DFT results

trigonal Zn<sub>2</sub>STe (space group #156), -2% biaxial strain parallel to (0001) | PBE | V/N 24 A^3/atom
WC-type NbN (space group P-6m2), +2% biaxial strain in the (11-20) plane | r2SCAN | V/N 11 A^3/atom [measured: unstrained NbN (P-6m2): volume 10.44 Å³/atom (diffraction)]
zinc-blende ZnS (space group F-43m), +2.4% biaxial strain in the (001) plane | LDA | V/N 19 A^3/atom [measured: unstrained ZnS (F-43m): volume 19.78 Å³/atom (diffraction)]
tetragonal Al<sub>5</sub>CuRuW (space group #123) | PBEsol | V/N 14 A^3/atom
rhombohedral TaTiC<sub>2</sub> (space group #166) | PET-OMAD-S (machine-learned potential) | V/N 10 A^3/atom
rhombohedral CdMgSe<sub>2</sub> (space group #166) | revPBE | V/N 23 A^3/atom
rock salt MgS | PBEsol | V/N 17 A^3/atom [measured: volume 17.61 Å³/atom (diffraction)]
rutile IrO<sub>2</sub>, at 1.5 GPa | PBEsol | V/N 10 A^3/atom [measured: IrO2 (P42/mnm) at ambient pressure: volume 10.68 Å³/atom (diffraction)]
A15 Nb<sub>3</sub>Sb | MACE-MPA-0 (machine-learned potential) | V/N 19 A^3/atom [measured: volume 18.19 Å³/atom (diffraction)]
tetragonal Al<sub>3</sub>GaN<sub>4</sub> (space group #121), -4.5% biaxial strain parallel to (100) | PBE | V/N 10 A^3/atom
ZrNb2B6 (space group R-3m) | PET-OMAD-S (machine-learned potential) | V/N 9 A^3/atom
orthorhombic Fe<sub>2</sub>SrAs<sub>2</sub> (space group #69) | PBEsol | V/N 17 A^3/atom [measured: volume 18.92 Å³/atom (diffraction)]
AlWB MAB phase | PET-OMAD-S (machine-learned potential) | V/N 11 A^3/atom
zinc blende AlP, +1.2% biaxial strain parallel to (001) | r2SCAN | V/N 21 A^3/atom
rock-salt LaAs (space group Fm-3m) | PET-OMAD-S (machine-learned potential) | V/N 29 A^3/atom [measured: volume 29.09 Å³/atom (diffraction)]
Co2ZrSi2 (space group Fmmm) | LDA | V/N 13 A^3/atom
cubic Al<sub>2</sub>RhLi (space group #225) | r2SCAN | V/N 14 A^3/atom [measured: volume 13.35 Å³/atom (diffraction)]
trigonal WTiN (space group #156) | r2SCAN | V/N 12 A^3/atom
tetragonal rutile SnO<sub>2</sub> | PBEsol | V/N 12 A^3/atom [measured: volume 11.91 Å³/atom (diffraction)]
orthorhombic NiB (space group #63) | r2SCAN | V/N 8 A^3/atom [measured: volume 8.02 Å³/atom (diffraction)]
rock salt ScP (space group #225) | LDA | V/N 18 A^3/atom [measured: volume 18.74 Å³/atom (diffraction)]
ZrTi3C4 (space group Pm-3m) | PBE | V/N 11 A^3/atom
HfTa3C4 (space group Pm-3m) | PBE | V/N 11 A^3/atom
cubic Pb<sub>3</sub>La (space group #221) | LDA | V/N 28 A^3/atom [measured: volume 29.52 Å³/atom (diffraction)]